r²SCAN gives Zr2B [R3m] a N(E) within ~0.2 eV of EF of 0.659 states/eV per atom.
GGA-PBEsol predicts that ordered YNiGe0.5Si0.5 [P-6m2] has a ρ of 6.272 g/cc, a nearest-neighbor distance averaged over all atoms of 2.565 Å, an a-axis length of 4.097 Å, a lattice parameter c of 7.210 Å and a mean Y-site bond distance (CN = 12) of 2.974 Å.
r²SCAN gives MgZnO2 [Cmmm] (+1% biaxial strain in the (001) plane, other dimensions held) a nearest-neighbor distance averaged over all atoms of 1.959 Å, a smallest first-neighbour distance of oxygen of 1.948 Å and a longest O bond length in the first coordination shell of 2.020 Å.
GGA-PBEsol predicts that BaSiF6 [R-3m] (under uniaxial strain of +1% in the [0001] direction) has a strain energy per atom of 0.449 meV/atom and a uniaxial tensile stress (negative in compression) of 1.085 GPa.
optB86b-vdW predicts that Ba2Zn2SiPb [P-6m2] (+2.25% shear strain between [1-100] and [11-20]) has a computed band gap of 0.00 eV.
LDA predicts that MgAl2Se4 [I-42m] ((001) in-plane biaxial strain of +1.5%) has an ε(0) of 8.4.
r²SCAN predicts that wurtzite BN ((11-20) in-plane biaxial strain of -0.5%) has a volume of 5.9 Å³/atom. In experiments on unstrained BN (F-43m), the volume is 5.91 Å³/atom (diffraction).
GGA-PBEsol gives NaCl-type RbI a computed band gap of 3.79 eV. Experiment gives it a band gap of 6.1 eV (rocksalt).